{"formula": "Ba3SrZr2O8", "sg": "Amm2", "xc": "PBE", "remark": "doubtful", "hole effective mass mh* harmonically averaged over directions [m_e]": 2.018}
{"formula": "WSSe", "case": "isolated sheet", "xc": "PBE", "unit-cell parameter a [Å]": 3.252, "b-axis length [Å]": 5.624, "mean nearest-neighbour (NN) spacing [Å]": 2.460, "thickness excluding van der Waals radii [Å]": 3.393}
{"formula": "CsLi3S2", "sg": "P-3m1", "case": "under biaxial strain of -2% in the (0001) plane", "xc": "HSE06@PBE", "theoretical energy gap [eV]": 3.61}
{"formula": "HfTiO4", "sg": "P21/m", "xc": "r2SCAN", "average volume per atom [Å3/atom]": 10.7}
{"formula": "Y2CdSe4", "sg": "Fd-3m", "case": "at p = 2 GPa", "xc": "TASK", "hole effective mass mh* harmonically averaged over directions [m_e]": 0.464}
{"formula": "YScN2", "sg": "P2/m", "xc": "PBEsol", "crystallographic density Dx [g cm⁻³]": 5.234, "mean nearest-neighbour (NN) spacing [Å]": 2.337}
{"formula": "RuIrO4", "sg": "Cmmm", "case": "under biaxial strain of -1.5% in the (100) plane", "xc": "r2SCAN", "average volume per atom [Å3/atom]": 10.4}
{"formula": "Ag4Cu3Sn3", "sg": "Amm2", "case": "at p = 10 GPa", "xc": "PBEsol", "electronic DOS in a window of about ±0.2 eV centered on the Fermi energy [states/eV per atom]": 0.283}
{"formula": "RbCdBr3", "sg": "Pm-3m", "xc": "LDA", "incompressibility [GPa]": 33}
{"formula": "SnSi4Ge5", "sg": "R3m", "case": "under biaxial strain of -1% in the (0001) plane", "xc": "MACE-MPA-0 (machine-learned potential)", "average volume per atom [Å3/atom]": 22.8}
{"formula": "Lu2Ni12P7", "sg": "P-6", "case": "+4.5% biaxial strain in the (0001) plane", "xc": "r2SCAN", "electronic DOS in a window of about ±0.4 eV centered on the Fermi energy [states/eV per atom]": 0.541}
{"formula": "SiSn", "sg": "Cm", "case": "+3% biaxial strain in the (001) plane", "xc": "revTPSS", "theoretical energy gap [eV]": 0.00}
{"formula": "IrRhCo2", "sg": "R-3m", "xc": "MACE-MPA-0 (machine-learned potential)", "softest optical mode frequency at q = 0 (negative if unstable) [cm⁻¹]": 77.49}
{"formula": "MgTa2O6", "sg": "P42/mnm", "xc": "HSE06@PBE", "theoretical energy gap [eV]": 4.80, "measured": "optical gap = 4.28 eV (at an unstated temperature, from the absorption edge in transmission, on a single crystal)"}
{"formula": "GaAl3N4", "sg": "Pmm2", "xc": "MACE-MPA-0 (machine-learned potential)", "E_f [eV atom⁻¹]": -1.06}
{"formula": "Li5PS4Cl2", "sg": "Amm2", "case": "+0.75% uniaxial strain along [010]", "xc": "GW (G₀W₀@PBE)", "theoretical energy gap [eV]": 4.73}
{"formula": "VTaSi2", "sg": "Pmmm", "xc": "PET-MAD-S 1.6 (machine-learned potential)", "softest optical mode frequency at q = 0 (negative if unstable) [cm⁻¹]": -140.9}
{"formula": "Ti3VSi2Ge2", "sg": "Pmmm", "xc": "LDA", "E_f [eV atom⁻¹]": -0.48}
{"formula": "PbMgS2", "sg": "R3m", "case": "keeping the PbCdS2 lattice", "xc": "r2SCAN", "theoretical minimum vertical band gap [eV]": 1.621}
{"formula": "Mg2Ge", "sg": "Fm-3m", "case": "on the lattice of Mg2Sn", "xc": "LDA", "incompressibility [GPa]": 28, "measured": "unstrained Mg2Ge (Fm-3m): bulk modulus = 54.6 GPa (single crystal, from measured single-crystal elastic constants)"}
{"formula": "K3Sb", "sg": "P63/mmc", "case": "at p = 4.5 GPa", "xc": "r2SCAN", "theoretical energy gap [eV]": 1.13, "measured": "K3Sb (hexagonal, Na3As type, P63/mmc): band gap = 1.1 eV (n-type)"}
{"formula": "SnSiO4", "sg": "P-3m1", "xc": "PBEsol+U", "theoretical energy gap [eV]": 1.69}
{"formula": "inverse Heusler Mn2CoSi", "xc": "RPBE", "remark": "doubtful", "average volume per atom [Å3/atom]": 11.4}
{"formula": "hexagonal WSi2", "sg": "P6222", "case": "-1% biaxial strain in the (11-20) plane", "xc": "r2SCAN", "softest optical mode frequency at q = 0 (negative if unstable) [cm⁻¹]": 163.7}
{"formula": "GaSbSTe2", "case": "isolated sheet", "xc": "PBE", "remark": "without LO-TO splitting", "highest optical phonon frequency at Γ [cm⁻¹]": 241}
{"formula": "In4PAs2Sb", "sg": "Amm2", "xc": "HSE06", "remark": "doubtful: the step to a band edge, which was taken from another method's bands, may not hold here", "theoretical energy gap [eV]": 0.00}
{"formula": "GeSi4C5", "sg": "I-4m2", "case": "under biaxial strain of +1.6% in the (001) plane", "xc": "LDA", "energy difference ΔE with respect to the unstrained lattice [meV/atom]": 6.892, "average in-plane normal stress (+ tensile, − compressive) [GPa]": 6.505}
{"formula": "Ba2ZrTiO6", "sg": "Amm2", "xc": "rev-vdW-DF2", "electron effective mass m* [m_e]": 0.68}
{"formula": "ZnSiO3", "sg": "C2/m", "case": "under biaxial strain of -2.4% in the (010) plane", "xc": "PBE", "unit-cell parameter a [Å]": 12.02, "b-axis length [Å]": 2.900, "unit-cell parameter c [Å]": 5.681, "crystallographic density Dx [g cm⁻³]": 4.928, "mean nearest-neighbour (NN) spacing [Å]": 1.763, "min. Zn–1NN distance [Å]": 1.902, "measured": "unstrained ZnSiO3 (amorphous): density = 3.86 g/cm³ (glass)"}
{"formula": "NaMn2InTe4", "sg": "I-42m", "case": "+4.5% axial strain in the [110] direction", "xc": "PBE", "theoretical energy gap [eV]": 1.07}
{"formula": "CdZn3O4", "sg": "Pm", "case": "under biaxial strain of -3% in the (001) plane", "xc": "r2SCAN", "remark": "doubtful: it includes the strain energy of another functional's geometry", "energy difference ΔE with respect to the unstrained lattice [meV/atom]": -2.169}
{"formula": "Cs2HgSe", "sg": "Fm-3m", "xc": "PET-OMAD-S+D3(BJ) (machine-learned potential)", "remark": "without LO-TO splitting", "highest optical phonon frequency at Γ [cm⁻¹]": 95}